First-principles data

| formula | symmetry | case | theory | result | experimental value |
|---|---|---|---|---|---|
| Y7Cu16BeO32 | P1 | - | HSE06 | calculated energy band gap 1.8 eV | - |
| Hf1 O6 Ti2 | I4_1/amd, tetragonal | - | HSE06 | calculated Eg^dir 3.83 eV | - |
| As48 In1 La3 Mg1 Rh6 Ru9 | R-3, rhombohedral | - | r2SCAN | bulk modulus B 127 GPa | - |
| NaAlSiO4 | I-4 | - | r2SCAN | net magnetization 0.0 μB per atom | - |
| Al1 In2 Pd4 Pt1 | Pbam, orthorhombic | - | r2SCAN+rVV10 | V/N 16 Å³ per atom | - |
| ScAsO4 | P21/c | - | r2SCAN+rVV10 | bulk modulus B 210 GPa | - |
| cubic Rb2PtI6 | - | - | HSE06 | calculated energy band gap 1.2 eV | band gap 1.33 eV (powder) |
| Sb3 Sn1 Ti4 | P6_3/mmc, hexagonal | O_i | r2SCAN | O–host binding energy for a single guest atom 2.81 eV; partial atomic volume of a single added O atom 3.1 Å³; net spin moment change of the simulation cell after inserting one oxygen atom 0.14 Bohr magnetons | - |
| As3 Be4 Cs1 | P4/mmm, tetragonal | - | r2SCAN+rVV10 | E_form -0.4 eV atom⁻¹ | - |
| F2 Mg3 N2 O2 Se6 Y6(112) surface | P-1, triclinic | - | r2SCAN+rVV10 | E_surf 0.8 J/m^2 | - |
| Cd3 I3 Sb1 | Cmc2_1, orthorhombic | - | r2SCAN+rVV10 | calculated energy band gap 1.6 eV | - |
| orthorhombic Ba2SiO4 | Pnma, orthorhombic | - | r2SCAN | mass density 5.44 g cm⁻³; formation energy with respect to competing phases -76 meV/atom; crystal binding energy relative to isolated atoms 6.14 eV atom⁻¹ | density 5.48 g/cm³ (Eu2+-activated phosphor) |
| B1 S1 | R-3m, rhombohedral | - | HSE06 | calculated energy band gap 3.7 eV | band gap 3.1 eV (rhombohedral layered r-B1 S1, powder, 300 K, UV-visible absorption spectroscopy) |
| Mo2 Na2 Nb4 O17 | P321, trigonal | - | HSE06 | net magnetization 0.0 μB per atom | - |
| Cs1 Te2 Y1 | R-3m, rhombohedral | - | r2SCAN | V/N 40 Å³ per atom | - |
| O2 S1(100) surface | Aea2, orthorhombic | - | r2SCAN | ionisation energy 8.1 eV | - |
| La7 O24 Sc8 Th1 | P1, triclinic | - | r2SCAN | modulus of elasticity in shear 73 GPa; elastic modulus 189 GPa | - |
| BeF2 | R-3m | - | r2SCAN+rVV10 | net magnetization 0.0 μB per atom | - |
| As3 Cd4 K3 La2 Se4(01-13) surface | P-3m1, trigonal | - | r2SCAN | E_surf 0.4 J/m^2 | - |
| Ce4 Si3 | I-43d, cubic | - | the Hubbard-I limit (on PBEsol, with multiplets scaled to measurement) | valence state of the f-block ion (Hubbard-I limit) 3; valence-band-to-f charge-transfer energy in the Hubbard-I approximation 4.0 eV | - |
| Ta3Re4Al | I4/mmm | (114) surface | r2SCAN | E_surf 3.1 J/m^2 | - |
| Bi2 S5 Sn2 | Pnma, orthorhombic | - | r2SCAN | calculated Eg^dir 1.23 eV; calculated energy gap including spin-orbit interaction 0.71 eV | - |
| Se4 Sn1 Sr3 | Cmmm, orthorhombic | - | HSE06 | calculated Eg^dir 2.45 eV; calculated energy gap including spin-orbit interaction 2.40 eV | - |
| Ca1 K2 O4 Si1 | Pca2_1, orthorhombic | - | r2SCAN | net magnetization 0.0 μB per atom | - |
| Nd7 O24 Ru8 Th1(20-1) surface | Pm, monoclinic | - | r2SCAN | E_surf 1.5 J/m^2 | - |
| Al5 Cu5 Ge1 O12 | Pm, monoclinic | - | r2SCAN+U+rVV10 | energy barrier for interlayer sliding 1.79 meV Å⁻²; energy barrier for interlayer sliding at the more resistant gap if two exist 1.79 meV Å⁻² | - |
| claudetite II (As2O3) | P21/c | - | r2SCAN | modulus of elasticity in shear 11 GPa; elastic modulus 27 GPa | As2O3 (amorphous): shear modulus 4.5 GPa, Young's modulus 11.9 GPa |
| At1 Cd26 Na1 Se26 | F-43m, cubic | - | HSEsol | calculated energy band gap 1.4 eV | - |
| Bi7 Ca1 La7 O32 Te1 | P2, monoclinic | - | r2SCAN | V/N 15 Å³ per atom | - |
| N2 Ta1 Y1 Zr1(001) surface | P4/nmm, tetragonal | slab: large | RPBE | DFT-RPBE CO adsorption energy -0.72 eV | - |
| KNaCaNbAs3 | Pnma | - | r2SCAN | mass density 3.70 g cm⁻³; formation energy with respect to competing phases 86 meV/atom; crystal binding energy relative to isolated atoms 3.50 eV atom⁻¹ | - |
| delafossite LaCuO2 | - | N_O | the study of a defect (r2SCAN, along one configuration coordinate) | HR factor of the defect 12.1; width of the acceptor-related luminescence band at room temperature 0.46 eV | - |